crystal, symmetry, system, method, remark, result, measured
ordered MoSe0.75Te1.25, "Pm, no. 6", under 8 GPa, r2SCAN+D3(BJ), "doubtful: the average over energy may be far from the value at the Fermi level itself, and can even change the other way", N(E) within ~0.4 eV of E_F 0.297 states/eV per atom, -
ZnRuP2, "R3m, no. 160", -, GGA-PBE, -, formation enthalpy -0.05 eV per atom, -
GeTiO4, "P-3m1, no. 164", +1.5% uniaxial deformation along [11-20], rigid-ion Morse (force field), -, strain energy E_s 1.267 meV atom⁻¹; uniaxial stress (tension positive) 1.227 GPa, -
GeZnSSe, P-6m2, -, rev-vdW-DF2, -, mean atomic volume 26.7 A^3/atom, -
Fe5Pt2Ni3, "P4/mmm, no. 123", -, WC, -, magnetic moment 1.60 Bohr magnetons per atom, -
InAlO3, R-3c, -, GGA-PBEsol, -, formation enthalpy -2.31 eV per atom, -
MnCoTe2, "Pmma, no. 51", -2% equibiaxial strain in (001), AM05, -, magnetic moment 0.57 Bohr magnetons per atom, -
WSSe, "P-3m1, no. 164", -, MACE-MPA-0+D3(BJ) (machine-learned potential), -, energy relative to the ordered P3m1 structure -0.126 meV atom⁻¹, -
Na6AsPO8, P23, at 5 GPa, r2SCAN meta-GGA, -, mean atomic volume 12.3 A^3/atom, -
ordered NaTa0.5Nb0.5O3, "R3, no. 146", -, GGA-PBEsol, -, modulus of rigidity (Hill average) 66.21 GPa; Hill-averaged Young's modulus 169.4 GPa; elastic constant C11 236.3 GPa; elastic constant C12 74.12 GPa; elastic constant C13 77.33 GPa, -
InAl5N6, "P3m1, no. 156", under +3.6% shear between [0001] and [11-20], GGA-PBEsol, -, directionally averaged hole effective mass (harmonic mean) 0.779 m_0; strain energy E_s 3.909 meV atom⁻¹; τ_shear 3.081 GPa, -
wurtzite GaN, -, +1.5% equibiaxial strain in (0001), GGA-PBEsol, -, mean atomic volume 11.6 A^3/atom, unstrained GaN (P63mc): volume = 11.52 Å³/atom (diffraction)
AgAlPt3O8, "R3m, no. 160", -, MACE-MPA-0+D3(BJ) (machine-learned potential), without LO-TO splitting, top zone-centre optical mode 629 cm⁻¹, -
ordered In0.6Ga0.4P0.4As0.6, "R3m, no. 160", -, SevenNet-0 (machine-learned potential), -, mean atomic volume 25.9 A^3/atom, -
TaVS5, "P2/m, no. 10", under 2 GPa, GGA-PBEsol, -, mean atomic volume 19.3 A^3/atom, -
NbWS4, -, "sheet, +1.5% biaxial strain in its plane", GGA-PBE, -, frequency of the lowest Γ-point optical mode (negative values denote imaginary frequencies) 126.2 cm⁻¹, -
ordered Hf0.5Zr0.5GeO4, "I-4, no. 82", +0.75% equibiaxial strain in (001), GGA-PBEsol, -, effective mass of electrons 0.86 m_0, -
InSc3O6, "R-3, no. 148", -, GGA-PBE, -, elastic constant C33 235.2 GPa; elastic constant C44 72.90 GPa, -
SnPbGe2, P-4m2, "-1.5% biaxial strain in the (110) plane, other dimensions held", GGA-PBEsol, -, strain energy E_s 4.933 meV atom⁻¹; mean biaxial stress (tension positive) -1.727 GPa, -
hexagonal close-packed Al, -, +1% equibiaxial strain in (0001), PET-OMat-S (machine-learned potential), -, strain energy E_s 1.437 meV atom⁻¹; mean biaxial stress (tension positive) 1.331 GPa, -
CdZn3O4, P3m1, +0.75% biaxial strain in the (0001) plane, GGA-PBE, -, strain energy E_s 0.712 meV atom⁻¹; mean biaxial stress (tension positive) 1.250 GPa, -
AsTaF8, "Cmmm, no. 65", under 1.5 GPa, PBE+D3(BJ), -, maximum first-shell bond length around tantalum 1.953 Å; ΔV/V -8.447 %, -
PdPt5GeSi5, Pm, -, r2SCAN meta-GGA, -, N(E) within ~0.4 eV of E_F 0.182 states/eV per atom, -
ordered W0.5Mo0.5, "Cmmm, no. 65", -1% equibiaxial strain in (100), MACE-MPA-0 (machine-learned potential), -, mean atomic volume 15.7 A^3/atom, -